Calculated properties

With B3LYP, we obtain for Mn2BaP2 [I4/mmm] a calculated smallest direct band-gap energy Eg,dir of 1.82 eV.

Calculations on KBO2 (potassium metaborate) [R-3c] with LAK yield a calculated electronic band gap of 4.64 eV.

With optB86b-vdW, we obtain for In3Lu5 [P6_3/mcm] a cell volume per atom of 26.3 Å3/atom.

With optB88-vdW, we obtain for CaWO4 (calcium tungstate) [I4_1/a] a calculated electronic band gap of 4.02 eV.

Calculations on rock-salt scandium nitride [Fm-3m] with HSE06+D3 yield a cell volume per atom of 10.9 Å3/atom. When it is measured, the volume is 10.94 Å³/atom (diffraction).

Calculations on zinc-blende copper(I) chloride with PBE0 yield a lattice parameter a of 5.441 Å. As measured, it has a = 5.416 Å (sphalerite, 298 K).

Calculations on rock-salt cesium hydride [Fm-3m] with r²SCAN yield a compression modulus of 10 GPa. In the lab, it shows a bulk modulus of 8 GPa (powder, high-pressure X-ray diffraction).

With r²SCAN, we obtain for Fe2BaSe3 [Pnma] (remark: in its own antiferromagnetic order) a magnetic moment per atom of 0.00 Bohr magnetons per atom.

Calculations on MgIn2S4 (magnesium indium sulfide) [Imma] with PBE+D3 yield a cell volume per atom of 22.1 Å3/atom. As measured, MgIn2S4 (Fd-3m) has a volume of 21.80 Å³/atom (diffraction).

Calculations on cubic aluminum antimonide (cell and ions relaxed in r2SCAN+rVV10) with r2SCAN0 yield a calculated electronic band gap of 2.54 eV. Experiment gives it a band gap of 1.6 eV.

With revPBE, we obtain for CrSc3O6 [R-3] a lattice parameter a of 8.876 Å and a c-axis lattice parameter of 10.352 Å. Measurements on it find a = 8.82, c = 10.22 Å.

Calculations on bcc iron with RPBE yield a compression modulus of 171 GPa. As measured, Fe (Im-3m) has a bulk modulus of 170 GPa (α).

With B3LYP, we obtain for MgCu2-type Zn2Zr a cell volume per atom of 17.4 Å3/atom. Experimentally, it has a volume of 16.86 Å³/atom (diffraction).

With vdW-DF2, we obtain for CoP3 (cobalt triphosphide) [Im-3] a compression modulus of 109 GPa. When it is measured, the bulk modulus is 152 GPa (skutterudite).

With LAK, we obtain for tetragonal dimanganese boride a lattice parameter a of 5.345 Å and a c-axis lattice parameter of 4.351 Å. In the lab, it shows a = 5.148, c = 4.208 Å (CuAl2 type, X-ray diffraction).

Calculations on Ba6SbB3S12 [P2_1/c] (cell and ions relaxed in r2SCAN+rVV10) with G0W0@r2SCAN, plus r2SCAN's shift by spin-orbit coupling yield a calculated electronic band gap of 3.96 eV.

With B3LYP, we obtain for rock-salt strontium sulfide an electronic dielectric constant of 4.09. In the lab, SrS (Fm-3m) shows an electronic permittivity of 4.36 (rock-salt).

With GGA-PBE, we obtain for LiZnN [F-43m] a calculated electronic band gap of 0.54 eV. Measurements on it find a band gap of 1.98 eV (photoacoustic spectroscopy).

Calculations on Ba2B10O17 [P-1] with r²SCAN yield a lattice parameter a of 6.731 Å, a length of lattice vector b of 9.927 Å, a c-axis lattice parameter of 10.104 Å, a unit-cell parameter α of 76.13 °, a β angle of 82.76 ° and a unit-cell parameter γ of 72.89 °.

Calculations on Fe2Ge3 [P-4c2] with r2SCAN+rVV10 yield a lattice parameter a of 5.547 Å and a c-axis lattice parameter of 8.983 Å. Measurements on it find a = 5.599, c = 8.953 Å (single crystal, 298 K, single-crystal X-ray diffraction).

With B3LYP, we obtain for Cr5B3 [I4/mcm] a ΔEf of 0.11 eV per atom. When Cr5B3 (I4/mcm) is measured, the formation enthalpy is -248.9 kJ/mol (tetragonal, 298 K).

With vdW-DF-cx, we obtain for lacunar spinel V4AlS8 [F-43m] a spin magnetic moment of V of 0.15 Bohr magnetons.

Calculations on Ni3TeO6 (nickel orthotellurate) [R3] with r²SCAN yield a spin magnetic moment of Ni of 1.64 Bohr magnetons. As measured, Ni3TeO6 (R3) has an ordered moment of 1.93 μB (for Ni, taken as equal on the three Ni sites, at 1.5 K, by neutron diffraction, on a powder).

With PBEsol, Reuss's bound at 300 K, on the crystal relaxed again in that, we obtain for Pt (platinum) [Fm-3m] a compression modulus of 275 GPa. Experimentally, it has a bulk modulus of 276 GPa (fcc).